Simulation summary

* Ruddlesden–Popper dipotassium nickel tetrafluoride: r2SCAN volume per atom 14.9 Å3/atom [experiment: volume = 14.99 Å³/atom (diffraction)]
* InB5As2Sb4 in P3m1: PBEsol volume per atom 18.6 Å3/atom
* GeO, sheet, on the lattice of NiO: PBE electron affinity χ 3.29 eV
* W4SSe7 in P3m1, -2% (0001) biaxial strain: PET-OMAD-S+D3(BJ) (machine-learned potential) strain energy Es 12.69 meV atom⁻¹, mean in-plane stress σ∥ (positive = tensile) -5.610 GPa